Simulation summary

* AgBiTe2 (silver bismuth telluride) [R-3m, rhombohedral]: r2SCAN atomic volume 29.7 Å^3/atom [experimental value: AgBiTe2 (P-3m1): volume = 29.89 Å³/atom (diffraction)]
* K3Mg2F7 [I4/mmm, tetragonal]: DD-r2SCANH calculated band-gap energy 13.01 eV
* Lu13Ni2Al4 [Immm], no spin: r2SCAN ΔH_f -0.13 eV/atom
* Bi2C40(CO3)3 [R3]: r2SCAN+rVV10 ΔH_f -0.36 eV/atom
* Zr3Cu4Si2 [P-62m, hexagonal]: PBE total magnetic moment per atom 0.00 μB/atom
* In6RhCl3 [R-3c, rhombohedral]: HSE06 calculated band-gap energy 0.00 eV
* LuAlSe3 [Pnma, orthorhombic]: HSE06 calculated minimum direct band gap 2.76 eV
* NbI3 [Pmmn]: r2SCAN+D4 (remark: the crystal is unstable) energy required to liberate iodine as a solid 0.21 eV per I atom
* FeS [Imm2]: r2SCAN+rVV10 largest local moment 3.17 μB, μ_0M 0.00 T, magnitude of the spin polarisation of the Fermi-level density of states 0.0 %, energy gain of the FM state over the most stable alternative spin configuration -159.3 meV per magnetic atom [experimental value: FeS (hexagonal): ordered moment = 4 μB (for Fe, neutron diffraction)]
* PbYCl5 [Cc]: r2SCAN+rVV10 total magnetic moment per atom 0.00 μB/atom
* K3Mn2P2F [R-3m, rhombohedral]: r2SCAN atomic volume 24.2 Å^3/atom
* NiReF6 [I4/m, tetragonal]: PBE+U largest local moment 1.77 μB, μ_0M 0.00 T, energy gain of the FM state over the most stable alternative spin configuration -7 meV per magnetic atom